FeCsSbCl6 (space group C2); r2SCAN+U+rVV10; magnetisation 0.16 T
MgSc2La6 (space group C2/m); r2SCAN; formation energy 0.03 eV/atom
Cd2Eu2As3 (space group C2/m); r2SCAN+rVV10; elastic constant (C11) 96.8 GPa; elastic constant (C12) 24.4 GPa; elastic constant (C13) 32.2 GPa; elastic constant (C22) 107 GPa; elastic constant (C23) 46.0 GPa; elastic constant (C33) 89.7 GPa
RuSrO3 (space group C222_1); r2SCAN; net magnetic moment 0.00 μB/atom; vs expt.: RuSrO3 (orthorhombic distorted perovskite (GdFeO3 type), Pnma): saturation moment per atom 0.28 μB (high-field magnetization)